Simulation summary

When tetragonal PbHgSiS4 (I-4) is calculated with HSE06, the heat of formation is -0.53 eV/atom. When hexagonal technetium silicide TcSi (P-6m2) is calculated with PBEsol, the heat of formation is -0.53 eV/atom. When trigonal silver scandium sulfide AgScS2 (P-3m1) is calculated with r2SCAN+rVV10, the heat of formation is -1.42 eV/atom. When orthorhombic Ra2Pt2Hg intermetallic (Immm) is calculated with r2SCAN, the heat of formation is -0.62 eV/atom. We ran r2SCAN+rVV10 on cubic PbTiO3 (Pm-3m) and found that its heat of formation is -2.58 eV/atom. Experiment gives PbTiO3 (P4mm) a formation enthalpy of -1191 kJ/mol (single crystal, 298 K, Knudsen effusion mass spectrometry with DSC heat capacities). When cubic Na3OI (Pm-3m) is calculated with r2SCAN+rVV10, the heat of formation is -1.44 eV/atom. We ran r2SCAN on Li4NH (P3m1) and found that its heat of formation is -0.38 eV/atom. We ran r2SCAN on BeAs2O6 (P-31m) and found that its heat of formation is -1.45 eV/atom. When monoclinic BaCu2Sn2 intermetallic (C2/m) is calculated with r2SCAN, the heat of formation is -0.38 eV/atom. We ran r2SCAN+rVV10 on Cd(OH)Br (R3m) and found that its heat of formation is -1.16 eV/atom. When monoclinic SnC2O4 (C2/c) is calculated with r2SCAN+rVV10, the heat of formation is -1.26 eV/atom. We ran r2SCAN+rVV10 on triclinic cesium lithium gold iodide Cs3LiAuI5 (P1) and found that its heat of formation is -1.32 eV/atom. We ran r2SCAN on monoclinic Pb2YSbO6 (C2/c) and found that its heat of formation is -2.07 eV/atom. When cubic lithium scandium indium chloride LiScIn2Cl6 (Fm-3m) is calculated with r2SCAN+rVV10, the heat of formation is -1.84 eV/atom. When monoclinic cesium lithium fluoride CsLiF2 (C2/c) is calculated with r2SCAN, the heat of formation is -3.02 eV/atom. We ran r2SCAN on BaHf(AsO4)2 (C2/m) and found that its heat of formation is -2.42 eV/atom.